DFT results

r²SCAN+U predicts that MnSr2O4 (space group #139) has a bulk modulus of 138 GPa. When it is measured, the bulk modulus is 129 GPa (layered perovskite, quoted from earlier high-pressure experiment).